First-principles data

With DFT-PBEsol, we obtain for eta2-CuAl (space group C2/m, no. 12) (started as C2/m) a volume of 13.9 Å³/atom. When it is measured, the volume is 14.03 Å³/atom (diffraction). Calculations on Zn5SSe2Te2 (space group Imm2, no. 44) (-2.4% uniaxial strain along [100]) with DFT (LDA) yield a hole mass (harmonic mean over directions) of 0.187 m_e. With DFT (LDA), we obtain for FeBa2I6 (space group Fm-3m, no. 225) (remark: doubtful) a volume of 34.3 Å³/atom. Calculations on MnLi2F6 (space group P-31c, no. 163) (spins alternating (0001) planes) with PBE+U (remark: doubtful: it includes the strain energy of another functional's geometry) yield an energy relative to the ferromagnetic start of 0.85 meV per Mn atom. With DFT-PBEsol, we obtain for TiNbSr2O6 (space group P4/mmm, no. 123) (remark: without LO-TO splitting) a highest zone-center phonon of 676 cm-1. Calculations on Al6As5Sb (space group Cm, no. 8) with PET-OMat-S (machine-learned potential) (remark: without LO-TO splitting) yield a highest zone-center phonon of 367 cm-1. Calculations on zinc-blende SiGe (space group F-43m) (+2% uniaxial strain along [111], other dimensions held) with DFT-PBEsol (remark: doubtful: the k-points may have missed a band edge, or a crossing of bands) yield an electron effective mass of 0.28 m_e. Calculations on cubic PbTiO3 (space group Pm-3m) (started as Pmmm) with DFT-r2SCAN (remark: doubtful) yield a density of 8.230 g/cm³. Measurements on PbTiO3 (P4mm) find a density of 7.9 g/cm³ (single crystal). With DFT-PBEsol, we obtain for Co3IrGeSi3 (space group R3, no. 146) (at 4.5 GPa) a volume of 11.4 Å³/atom. Calculations on BeLiAs (space group P4/nmm, no. 129) (-1% uniaxial strain along [100]) with DFT-PBE yield a hole mass (harmonic mean over directions) of 0.286 m_e. With DFT-PBE, we obtain for AlIn3P2As2 (space group Pmm2, no. 25) (-1.5% biaxial strain in the (001) plane) an energy relative to the unstrained cell of 3.313 meV/atom and a mean in-plane stress, positive in tension of -1.351 GPa. Calculations on HfSiO4 (space group Cmmm, no. 65) with DFT-PBEsol (remark: without LO-TO splitting) yield a highest zone-center phonon of 850 cm-1. Experimentally, HfSiO4 (I41/amd) has a highest zone-centre phonon of 1018 cm⁻¹ (Raman spectroscopy). With SCAN, we obtain for Zr2SrBaO6 (space group P4/mmm, no. 123) a calculated smallest direct gap of 4.079 eV. Calculations on Cd2SSe (space group R3m, no. 160) (+1.5% biaxial strain in the (0001) plane) with Stillinger-Weber (force field) yield an energy relative to the unstrained cell of 4.508 meV/atom and a mean in-plane stress, positive in tension of 1.799 GPa. With SevenNet-0 (machine-learned potential), we obtain for Bi2FeAlO6 (space group R3) (remark: not the ground state) a lowest optical phonon at the zone centre (negative if imaginary) of 75.78 cm⁻¹. Calculations on Bi3Al2Ga (space group P3m1, no. 156) with PET-MAD-S 1.6 (machine-learned potential) yield a volume of 32.3 Å³/atom. With PET-OMat-S (machine-learned potential), we obtain for luzonite AlGa3As4 (space group P-43m) a lowest optical phonon at the zone centre (negative if imaginary) of 73.17 cm⁻¹. With DFT-PBEsol, we obtain for B2 LaAg (+2% biaxial strain in the (001) plane) a lowest optical phonon at the zone centre (negative if imaginary) of 100.5 cm⁻¹. With DFT-PBEsol, we obtain for MgHg2STe2 (space group P3m1) an elastic constant C44 of 11.84 GPa, a Poisson's ratio (Hill average) of 0.364, a longitudinal speed of sound in a polycrystal of 3.077 km/s, a transverse speed of sound in a polycrystal of 1.423 km/s and an elastic Debye temperature of 152.3 K. Calculations on In3AlPAs3 (space group Pm, no. 6) (at 6 GPa) with DFT-PBE yield a volume of 24.7 Å³/atom. Calculations on TeBr2 (space group P42/mnm, no. 136) with DFT (LDA) yield a hole mass (harmonic mean over directions) of 0.666 m_e. With DFT-PBEsol, we obtain for Zn5S3Te2 (space group C2, no. 5) (+3% uniaxial strain along [010]) a hole mass (harmonic mean over directions) of 0.292 m_e, an energy relative to the unstrained cell of 3.297 meV/atom and a uniaxial stress, positive in tension of 1.630 GPa. With HSE06@PBE, we obtain for K2NaCl3 (space group P-3m1) (P3m1 order with 17% unlike pairs) a calculated band gap of 6.12 eV. Calculations on Al4GaP5 (space group Imm2, no. 44) (at 1.5 GPa) with HSE06@PBE yield a calculated smallest direct gap of 2.310 eV. With r2SCAN+SOC, we obtain for a freestanding sheet of Sn2SbPCl2 (remark: doubtful) an ionization potential of 5.32 eV. Calculations on Al3Sc2B3N8 (space group Pm, no. 6) with MACE-MPA-0 (machine-learned potential) yield a volume of 9.5 Å³/atom. Calculations on Ge3Si3C (space group Cm, no. 8) (-1% uniaxial strain along [001]) with DFT (LDA) yield a calculated band gap of 0.00 eV. With WC, we obtain for HfSnO4 (space group Cmmm) (at 7.5 GPa) a calculated smallest direct gap of 2.557 eV. Calculations on zinc-blende CdS (space group F-43m) (-3% biaxial strain in the (111) plane) with RPBE+D3 yield a hole mass (harmonic mean over directions) of 0.341 m_e. Experimentally, unstrained CdS (wurtzite, zincblende) has a hole mass of 0.8 m_e (300 K). With DFT-PBE, we obtain for Ba3N (space group P63/mcm, no. 193) (+0.5% uniaxial strain along [0001]) a volume of 45.6 Å³/atom. Calculations on GeSiO4 (space group Cmmm, no. 65) (+1% uniaxial strain along [010]) with DFT-PBEsol yield a static dielectric constant of 12.8. Calculations on Na2H2OS (space group Pm, no. 6) with DFT-PBEsol yield a calculated band gap of 2.91 eV.